PBEsol gives tetragonal Cd3Ir2Ag (#123) a DOS within ~0.4 eV of E_F of 0.514 states/eV per atom and a highest zone-center phonon frequency of the computed cell of 194.9 cm⁻¹.

PBEsol gives trigonal Li2Nb2Se3S (#156) a wavenumber of the lowest-lying optical phonon at the Brillouin zone centre (negative if imaginary) of 49.24 cm⁻¹.

HSE06 gives tetragonal CaPtZnAl2 (#107) (remark: without LO-TO splitting) a highest-frequency Γ mode without LO–TO splitting of 313 cm⁻¹.

PBEsol predicts that tetragonal Pt6Zn2N (#123) has a heat of formation of 0.0 eV atom⁻¹.

LDA gives trigonal Sc2MnNi2Sn (#164) a magnetization M of 0.5 μB per atom.

PET-OMat-S (machine-learned potential) gives MgInP (P3m1) an elastic modulus C44 of 11.84 GPa, a Hill-averaged Poisson ratio of 0.318, a polycrystalline P-wave velocity of 3.799 km s⁻¹, a transverse wave speed c_T in a polycrystalline solid of 1.962 km s⁻¹ and an elastic Debye temperature θ_D of 229.1 K.

LDA predicts that tetragonal KCs2F3 (#139) (remark: doubtful: it relaxed to a cell whose proportions differ from the given one's by over 8%) has an electron effective mass of 0.58 m_0.

HSE06 predicts that YSc2InN4 (Cmmm) (remark: without LO-TO splitting) has a highest-frequency Γ mode without LO–TO splitting of 646 cm⁻¹.

PBEsol gives ZrPd2Cd (Fm-3m) an average volume per atom of 17 Å3/atom.

BLYP predicts that cubic MgMo2O4 (#227) (under an applied pressure of 9 GPa) has a DOS within ~0.4 eV of E_F of 0.498 states/eV per atom.

BEEF-vdW predicts that Ni3In2Bi (P-6m2) has a heat of formation of -0.1 eV atom⁻¹.

PBEsol predicts that zinc-blende BN has an average volume per atom of 6 Å3/atom. Measurements on BN (F-43m) find a volume of 5.91 Å³/atom (diffraction).

PBEsol gives tetragonal Hf3Pd (#123) a DOS within ~0.2 eV of E_F of 0.852 states/eV per atom, a ⟨v_F⟩ of 3.338 10⁵ m/s, a Hill shear modulus of 53.83 GPa, a modulus of elasticity (Hill average) of 142.5 GPa, an elastic modulus C11 of 215.7 GPa and an elastic modulus C12 of 79.92 GPa.

HSE03 gives CaMgZn2In (I-4m2) a wavenumber of the lowest-lying optical phonon at the Brillouin zone centre (negative if imaginary) of 89.77 cm⁻¹.

r2SCAN+D3(BJ) predicts that BeCdSe2 (P-4m2) (+0.5% biaxial strain in the (001) plane) has an elastic strain energy of 0.252 meV/atom and an average in-plane normal stress (+ tensile, − compressive) of 0.399 GPa.

r2SCAN predicts that Ga4NAs3 (Amm2) (remark: without LO-TO splitting) has a highest-frequency Γ mode without LO–TO splitting of 485 cm⁻¹.